DFT results

[WC] CoRh (space group Pm-3m) (remark: doubtful: it includes the strain energy of another functional's geometry): ΔE relative to P-6m2 = 143.5 meV per atom
[GGA-PBEsol] ordered PtGe0.4Si0.6 (space group P4/mmm): formation enthalpy = -0.3 eV per atom
[PET-OMat-S (machine-learned potential)] spinel trinickel tetrasulfide: cell volume per atom = 15 Å^3/atom; vs observed: volume 16.05 Å³/atom (diffraction)
[GGA-PBEsol] InSbSeTe2 (space group Imm2), (001) biaxial strain, ε_∥ = +2.4%, ε_⊥ = 0: electronic DOS in a window of about ±0.2 eV centered on the Fermi energy = 0.458 states/eV per atom, half-trace of the in-plane stress tensor (compression negative) = 2.540 GPa
[r²SCAN] Li8SnO6 (octalithium stannate) (space group R-3) (remark: doubtful: it includes the strain energy of another functional's geometry): formation enthalpy = -2.1 eV per atom
[PET-OMat-S (machine-learned potential)] zinc-blende CuCl (space group F-43m) (remark: without LO-TO splitting): top zone-centre optical mode = 135 cm⁻¹; vs observed: highest zone-centre phonon 173 cm⁻¹ (single crystal, 80 K, Raman)
[r²SCAN] LaLuO3 (lanthanum lutetium oxide) (space group C2/m), uniaxial strain ∥ [100]: +2%, transverse dimensions constant (remark: doubtful): m_h* (harmonic average over directions) = 2.199 m_0
[GGA-PBE] HgBe3S3Se (space group P3m1): theoretical density = 4.696 g/cm^3, mean nearest-neighbour (NN) spacing = 2.180 Å, a = 3.646 Å, cell parameter along the c axis = 12.37 Å, average nearest-neighbor distance at the 4-coordinate Be site = 2.196 Å
[GGA-PBEsol] double perovskite NbScBa2O6 (space group Fm-3m), -0.8% biaxial strain parallel to (001) (remark: without LO-TO splitting): top zone-centre optical mode = 807 cm⁻¹
[GGA-PBEsol] Ga2SbAs (space group R3m): theoretical density = 5.442 g/cm^3, mean nearest-neighbour (NN) spacing = 2.516 Å, a = 4.171 Å, cell parameter along the c axis = 40.85 Å, average nearest-neighbor distance at the 4-coordinate Sb site = 2.605 Å
[GGA-PBE] VTa3Ti4C8 (space group C2/m) (remark: doubtful: the average over energy may be far from the value at the Fermi level itself, and can even change the other way): electronic DOS in a window of about ±0.4 eV centered on the Fermi energy = 0.349 states/eV per atom
[GGA-PBEsol] Ga2ScYN4 (space group P4/mmm), in the YScAl2N4 lattice (remark: doubtful): electronic DOS in a window of about ±0.2 eV centered on the Fermi energy = 0.056 states/eV per atom
[optB88-vdW] ordered WS0.25Se1.75 (space group P3m1): calculated minimum direct band gap = 0.899 eV
[LDA] ordered Cd0.5Hg0.5Br2 (space group C2/m): electron effective mass m* = 0.23 m_0
[GGA-PBE] CrV2CSb (space group Cmcm): largest on-site spin moment = 1.490 μB
[TASK] goethite (HFeO2) (space group Pnma), +3% biaxial strain in the (010) plane: largest on-site spin moment = 4.142 μB; vs observed: unstrained HFeO2 (α (goethite), Pnma): ordered moment 4 μB (for Fe)
[GGA-PBEsol] Zn4CdMgO6 (space group P3m1): electron effective mass m* = 0.14 m_0
[HSE06@PBE] α-lithium aluminate, uniaxial strain ∥ [1-100]: +1.6%: calculated minimum direct band gap = 7.857 eV
[r²SCAN+rVV10] h-boron nitride, (0001) biaxial strain, ε_∥ = -4.5%, ε_⊥ = 0: electron effective mass m* = 0.55 m_0
[rev-vdW-DF2] ordered Sn0.2Ge0.8S0.2Te0.8 (space group R3m): calculated electronic band gap = 0.6 eV
[r²SCAN] ordered In0.5Al0.5P0.5Sb0.5 (space group R3m): Hill-averaged shear modulus G_H = 32.95 GPa, Young's modulus (Voigt–Reuss–Hill average) = 83.72 GPa, C11 = 111.4 GPa, C12 = 38.40 GPa, C13 = 31.61 GPa
[LDA] ZnPbSe2 (space group Cm): m_h* (harmonic average over directions) = 0.251 m_0
[GW (G₀W₀@PBE)] In2GeSiO7 (space group Cm), +1.5% biaxial strain parallel to (001): calculated minimum direct band gap = 4.184 eV
[MACE-MPA-0 (machine-learned potential)] TaAlCa2O6 (space group I4/m): lowest ω_opt(Γ) (< 0 if imaginary) = -119.3 cm⁻¹